Task: estimate the r²SCANh result for beta1-trinickel silicide.
Answer: atomic volume 10.3 Å³/atom

Task: estimate the r²SCAN result for Cr3Ir [Pm-3n].
Answer: atomic volume 13.1 Å³/atom
Measurements on Cr3Ir (Pm-3n) find a volume of 12.71 Å³/atom (diffraction).

Task: estimate the AM05 result for BaCu$_{2}$GeS$_{4}$ [P3$_{1}$21].
Answer: atomic volume 21.2 Å³/atom
In the lab, BaCu2GeS4 (P31) shows a volume of 21.65 Å³/atom (diffraction).

Q: What does PET-MAD (a learned potential that was trained on r²SCAN), at its own relaxed structure and not DFT's give for alpha-ditantalum carbide?
A: The atomic volume is 13.8 Å³/atom.
In experiments on it, the volume is 13.77 Å³/atom (293 K, diffraction).

Task: estimate the MACE-MPA-0 (a learned potential that was trained on PBE), at its own relaxed structure and not DFT's result for fluorite thorium(IV) oxide.
Answer: atomic volume 14.7 Å³/atom
As measured, it has a volume of 14.57 Å³/atom (diffraction).

Task: estimate the r²SCAN result for La$_{5}$Ge$_{3}$ [P6$_{3}$/mcm].
Answer: atomic volume 30.8 Å³/atom

Q: What does PET-OMat (a learned potential that was trained on PBE), at its own relaxed structure and not DFT's give for B1 strontium monoxide?
A: The atomic volume is 17.6 Å³/atom.
In experiments on it, the volume is 17.01 Å³/atom (diffraction).

Task: estimate the MACE-MPA-0 (a learned potential that was trained on PBE), at its own relaxed structure and not DFT's result for cubic zirconium(IV) carbide.
Answer: atomic volume 13.2 Å³/atom
In experiments on it, the volume is 12.98 Å³/atom (298 K, diffraction).